First-principles data

[r2SCAN+rVV10] (010) AlZnSbTe surface [Pmn2₁]: surface energy = 0.40 J/m2
[r2SCAN+U] V₂RbCsF₆ [P6₃/mmc]: density = 4.29 g/cm³, energy above competing phases = 41 meV/atom
[r²SCAN] TlBa6Lu2Ta3O18 [I4/m], (110) surface: surface energy = 1.14 J/m2
[r²SCAN] Co₄MgLa [F4̄3m]: volume = 15.2 Å³/atom
[HSE06] CaBi4O9 [P2/c]: calculated least direct gap = 2.37 eV, calculated band gap with spin-orbit coupling = 2.13 eV
[an estimate of Ce³⁺'s light (PBEsol ΔSCF and a learned potential's force constants)] CaBa₃NaB₃N₆ [R3̄m]: estimated Stokes shift of Ce³⁺ = 0.30 eV, estimated width of each of Ce³⁺'s two emission bands at 300 K = 232 meV
[r²SCAN] TaHfMg₃La₃O₁₂ [Fddd]: shear modulus = 73 GPa, Young's modulus = 187 GPa
[r²SCAN] In₃Y₆O₂ [I4/mmm]: formation energy = -1.49 eV/atom
[RPBE] (001) Ga₄Pt₃Cs surface [P4/mmm] (remark: relaxed again to a volume 10% larger than its try's): adsorption energy of H by RPBE = -0.01 eV
[r²SCAN] Tl₂Zr₂Hf₂C₃ [R3̄m], non-spin-polarized: density = 10.78 g/cm³, cohesive energy = 6.47 eV/atom, states at Fermi level = 0.34 per eV per atom
[r²SCAN] Al₂Si₃₄C₃₅O [Pm]: formation energy = -0.34 eV/atom
[r2SCAN+rVV10] (001) ZnCuAgSiS₄ surface [I4̄]: surface energy = 0.62 J/m2
[r2SCAN+rVV10] Nb2CCl2 [P-3m1], (0001) surface: surface energy = 0.16 J/m2
[PBEsol] OsSb₂Se [P2₁/c]: shear modulus = 65 GPa, Young's modulus = 162 GPa
[HSE06] Cd3Si2I6F8 [P-3]: calculated band gap = 3.46 eV
[r2SCAN+U] MnZnO₂ [R3̄m]: shear modulus = 66 GPa, Young's modulus = 176 GPa
[HSE06] La2Te3O12 [C2/c]: formation energy = -1.69 eV/atom
[HSE06] SnZn₂SiN₄ [Pna2₁]: calculated least direct gap = 2.74 eV, calculated band gap with spin-orbit coupling = 2.69 eV
[r²SCAN] (100) CrNiO₂ surface [P2₁/m]: work function = 4.27 eV
[r²SCAN] NiFeTa₂Ge₂ [I4̄2d]: formation energy = -0.37 eV/atom
[r²SCAN] BeSi₁₆C₁₃N₂ [Pm]: magnetic moment = 0.00 μB/atom
[r²SCAN] Ni₁₂Ti₃Sb [Im3̄m]: volume = 11.7 Å³/atom
[r2SCAN+U] FeMn₂NaO₆ [Pnma]: shear modulus = 90 GPa, Young's modulus = 224 GPa
[r²SCAN] AlScSr₃N₄ [Pnna]: formation energy = -1.19 eV/atom